rock-salt hafnium nitride / LDA / volume per atom: 11.1 Å³ per atom [expt.: volume = 11.53 Å³/atom (diffraction)]
demicheleite-(I) (BiSI) [Pnma], +3% uniaxial strain along [010] / PBE+D3(BJ) (remark: without LO-TO splitting) / highest-frequency Γ mode without LO–TO splitting: 284 cm-1 [expt.: BiSI (Pnma): highest zone-centre phonon = 284 cm⁻¹ (film, Raman)]
Pb3Si [P3m1] / rVV10 / ΔHf: 0.46 eV/atom
potassium cobalt fluoride (KCoF₃) [P4/mmm] / PBEsol / volume per atom: 13.1 Å³ per atom [expt.: KCoF3 (Pm-3m): volume = 13.49 Å³/atom (diffraction)]
Al₂NP [P3m1], +2.4% biaxial strain in the (0001) plane, other dimensions held / HSE06 / theoretical bandgap energy: 0.30 eV
TiO2 [P42/nmc] / PBE0 / theoretical minimum direct band gap: 4.785 eV [expt.: TiO2 (anatase, I41/amd): smallest direct gap = 3.98 eV (experiment quoted from earlier work)]
Li₂LaAl [Fm3̄m] / RPBE+D3 / volume per atom: 21.8 Å³ per atom
CrTiCN [R3m] / PBEsol / Fermi velocity averaged over the Fermi surface: 2.650 10⁵ m/s / spin polarization P close to the Fermi level: 45.25 % / max. atomic spin moment ms: 1.625 μB